Simulation summary

BiMgK (space group Pnma), (013) facet; r²SCAN; surface energy: 0.38 J/m2
Cu5As2 (space group R-3m); PBEsol; volume: 14.0 Å³/atom; vs experimental value: Cu5As2 (Ibam): volume = 13.57 Å³/atom (diffraction)
ordered Sr0.5Ca0.5O2H (space group P2_1/m); r²SCAN; volume: 12.7 Å³/atom
Sn3CuNi16GePTeSe (space group Imm2); r²SCAN; net moment: 0.00 μB/atom
Ti6CCl14 (space group Cmce), (010) facet; r²SCAN (remark: on (010), nearest to Cl and Ti); barrier to splitting adsorbed H2 in r2SCAN: 1.60 eV; barrier to splitting gaseous H2 in r2SCAN: 1.43 eV; energy of H2's fragments side by side in r2SCAN: 1.25 eV; transition-state energy for splitting H2 in r2SCAN: 1.43 eV
TlBa7V16O64Se8 (space group Pm); HSE06; calculated band gap with spin-orbit coupling: 2.03 eV
CdZnTe2 (space group Pna21), (320) surface; r2SCAN+rVV10; surface energy: 0.36 J/m2
Mg3Pd13Si2 (space group P4/mmm), (115) surface; PBEsol; work function: 4.81 eV
strontium dioxide (SrO2) (space group Pna2_1); r²SCAN; volume: 14.7 Å³/atom; vs experimental value: SrO2 (I4/mmm): volume = 13.76 Å³/atom (diffraction)
NaCu3O4 (space group Pm-3n); r2SCAN+U; largest atomic moment: 0.47 μB; magnetisation: 0.07 T; size of the spin polarisation at Fermi level: 47 %; lead of parallel spins over the best other order: -19 meV per magnetic atom
Na2GaAlO4 (space group I-4); derived from HSE06, and from the study of self-trapping (r2SCAN, with the carrier's self-interaction removed), with any spin-orbit correction; calculated band gap, with any spin-orbit shift, less the depth of the self-trapped hole's level: 3.22 eV
ordered Ta4Se0.5S0.5 (space group C2/m); r²SCAN; energy of formation: -0.31 eV/atom
BC35N2 (space group Cm); r2SCAN+rVV10; exfoliation energy: 42.9 meV/Å²; exfoliation energy without the dispersion term: 26.6 meV/Å²
Sc2CsSi2Te2 (space group P-3m1); r²SCAN; energy of formation: -0.94 eV/atom
GaSCl (space group P3m1); r2SCAN+D4; density: 3.23 g/cm³
Sc4Ta2C5 (space group Cm); r²SCAN; calculated band gap: 0.00 eV
OsRe3ZrY (space group R3m), (02-21) facet; r²SCAN; surface energy: 2.59 J/m2
ZrSc2PbS6 (space group C2/m); r2SCAN+rVV10; energy of formation: -1.78 eV/atom
Mo4KO6 (space group P4/mbm); PBEsol; net moment: 0.00 μB/atom
MgCs2S2 (space group Ibam); r2SCAN+rVV10; volume: 32.8 Å³/atom
AlTaZr2C2 (space group P6_3/mmc), (10-11) facet; r²SCAN; surface energy: 2.07 J/m2
BeHgF4 (space group Pmn2_1); r²SCAN; hole self-trapping energy: 1.12 eV; depth of the self-trapped hole's level: 2.68 eV
Zr8ScO9 (space group P-6); r²SCAN; net moment: 0.00 μB/atom
ordered Cd0.5Zn0.5Te0.25Se0.75 (space group C2); derived from a search for surface states (r2SCAN+rVV10) (remark: may differ on a face or cut of like energy); share of the crystal's semilocal gap that the face keeps: 100 %